DFT results

LaRu3Si2 (space group P6/mmm) (-1.5% uniaxial strain along [0001]) was studied in MACE-MPA-0 (machine-learned potential), where its atomic volume equals 16.9 Å^3/atom. Experiment gives unstrained LaRu3Si2 (P63/m) a volume of 16.55 Å³/atom (diffraction).
Within rigid-ion Morse (force field), Ba₂SnTiO₆ (space group P4/mmm, No. 123) (+3% uniaxial strain along [100]) is found to have an atomic volume of 13.6 Å^3/atom.
Within PW91, SrCd₃F₈ (space group Pm3̄m, No. 221) (at 4 GPa) is found to have an atomic volume of 13.8 Å^3/atom.
hawleyite (CdS) (at 8 GPa) was studied in PET-MAD-S 1.6 (machine-learned potential), where its atomic volume equals 22.8 Å^3/atom. As measured, CdS (F-43m) at ambient pressure has a volume of 24.81 Å³/atom (diffraction).
Within GGA-PBEsol, Lu₂InGaSe₆ (space group P6̄m2, No. 187) is found to have an atomic volume of 26.3 Å^3/atom.
TiTaRe₂ (space group Pmmm, No. 47) (+1% biaxial strain in the (010) plane) was studied in PET-OMAD-S (machine-learned potential), where its atomic volume equals 15.5 Å^3/atom.
Cd2HfTiO6 (space group I4/m) was studied in SevenNet-0 (machine-learned potential), where its atomic volume equals 12.2 Å^3/atom.
Within PET-OMat-S (machine-learned potential), Mn₃Co₃In₂ (space group P4̄m2, No. 115) is found to have an atomic volume of 14.3 Å^3/atom.